Calculated properties

| compound | symmetry | case | theory | remark | result | experimental value |
|---|---|---|---|---|---|---|
| TaNbC2 | C2/m | +1.6% axial strain in the [001] direction | r2SCAN meta-GGA | - | longest Ta bond length in the first coordination shell 2.250 Å; average strain perpendicular to the loading direction -0.388 % | - |
| Nb2Ru3 | R-3m | fixed Mo2Ru3 cell | RPBE | - | density of states N(E) averaged over approximately EF ± 0.2 eV 1.076 states/eV per atom | - |
| Sn9Pb3O16 | C222 | - | GGA-PBEsol | - | heat of formation -1.22 eV atom⁻¹ | - |
| VRuO4 | Cmmm | +1.2% axial strain in the [001] direction | GGA-PBE | - | a 6.558 Å; lattice constant b 6.645 Å; lattice parameter c 2.833 Å; density 5.811 g/cm³; mean nearest-neighbour (NN) spacing 1.924 Å; minimum first-shell distance around V 1.907 Å | - |
| WMo | R-3m | - | PET-OMat-S (machine-learned potential) | - | heat of formation -0.01 eV atom⁻¹ | - |
| Fe3Co3Pt2 | Pmmm | +0.75% axial strain in the [100] direction | GGA-PBEsol | - | density of states N(E) averaged over approximately EF ± 0.2 eV 0.990 states/eV per atom; spin polarisation near the Fermi level -55.92 %; largest on-site spin moment 2.782 μB; strain energy Es 0.350 meV per atom | - |
| MoGa4 | Immm | - | GGA-PBE | - | density of states N(E) averaged over approximately EF ± 0.2 eV 0.318 states/eV per atom | - |
| NaYSeTe | R3m | fixed NaBiSeTe cell | GGA-PBE | - | mean nearest-neighbour (NN) spacing 3.043 Å; average Y-site bond length (6 nearest neighbors) 3.023 Å | - |
| BaV2O6 | C222 | - | PBE+U | - | heat of formation -2.71 eV atom⁻¹ | formation enthalpy = -2280 kJ/mol, or -2.63 eV/atom (298 K, thermochemical tables) |
| Fe6PdNi | P4/mmm | -4.5% biaxial strain in the (001) plane | GGA-PBEsol | - | (001) out-of-plane strain 8.930 % | - |
| Ga5AlAs6 | Cm | -1.5% biaxial strain in the (001) plane | GFN1-xTB (tight binding) | - | mean atomic volume 23.2 A^3/atom | - |
| HgZnS2 | Cm | +1.6% biaxial strain parallel to (001) | Stillinger-Weber (force field) | - | strain energy Es 3.482 meV per atom; half-trace of the in-plane stress tensor (compression negative) 1.569 GPa | - |
| HfGeO4 | P-4m2 | - | r2SCAN meta-GGA | - | CBM effective mass 0.29 mₑ | - |
| SnSi3 | Pmn2_1 | - | GLLB-SC | - | theoretical smallest direct gap 0.593 eV | - |
| NbMoC2 | Pmm2 | +0.5% biaxial strain parallel to (001) | GGA-PBEsol | - | mean atomic volume 10.8 A^3/atom | - |
| Ge | Ia-3 | - | GGA-PBEsol | without LO-TO splitting | highest optical phonon frequency at Γ 253 1/cm | Ge (diamond, Fd-3m): highest zone-centre phonon = 300.7 cm⁻¹ (single crystal, 298 K, Raman scattering) |
| Ir5Sn7 | I4mm | -1.5% axial strain in the [001] direction | GGA-PBE | - | mean atomic volume 20.4 A^3/atom | - |
| rock-salt SrS | - | +1% axial strain in the [001] direction | PBEsol+D3(BJ) | - | min. optical phonon freq. at Γ (imag. as negative) 184.0 1/cm | - |
| Hg6ZnS7 | I-4m2 | pressurized to 0.5 GPa | PET-MAD-S 1.6 (machine-learned potential) | - | mean atomic volume 24.9 A^3/atom | - |
| AlBN2 | P-4m2 | +1% biaxial strain in the (100) plane | HSE06@PBE | - | theoretical smallest direct gap 4.385 eV | - |
| T′-phase La2CuO4 | - | +1% axial strain in the [100] direction | GGA-PBEsol | - | theoretical band gap 0.00 eV | - |
| Mg3ZnTe4 | Cmmm | - | WC | doubtful: it includes the strain energy of another functional's geometry | heat of formation -0.66 eV atom⁻¹ | - |
| LiSbF6 | R-3 | - | r2SCAN meta-GGA | - | mean atomic volume 12.7 A^3/atom | - |
| NbMn | Cmmm | fixed WMn cell | GGA-PBEsol | - | density of states N(E) averaged over approximately EF ± 0.2 eV 1.152 states/eV per atom; average Fermi velocity 3.809 10⁵ m/s; spin polarisation near the Fermi level 36.60 %; largest on-site spin moment 0.569 μB | - |